DFT results

compound	space group	measured	theory	static dielectric constant
monoclinic Sn2TiCa2O8	C2/m, monoclinic	-	r2SCAN	16.5
hexagonal RhAlO3	P6_3/mmc, hexagonal	-	r2SCAN	10.1
rhombohedral CaSrF4	R-3m, rhombohedral	-	r2SCAN	7.3
orthorhombic Al6Ca5O14	Cmc2_1, orthorhombic	-	r2SCAN	9.6
L-Mg2NF	-	-	r2SCAN	10.2
anosovite-type Ta3N5	-	-	r2SCAN	42.6
orthorhombic GaScNiO4	Imma, orthorhombic	-	r2SCAN+U and HSE06	11.4
monoclinic GeBr2F10	P2_1/c, monoclinic	-	r2SCAN and r2SCAN+rVV10	5.6
triclinic SrCaCrP2O8	P-1, triclinic	-	r2SCAN+U and HSE06	8.4
monoclinic C4H4Li2O6	Cc, monoclinic	-	r2SCAN and r2SCAN+rVV10	4.1
hexagonal GaCa6N5	P6_3/mcm, hexagonal	-	r2SCAN	14.3
Mg2V2O7	C2/c	Mg2V2O7 (P-1): static permittivity = 10.5 (polycrystal, microwave dielectric measurement)	r2SCAN	7.1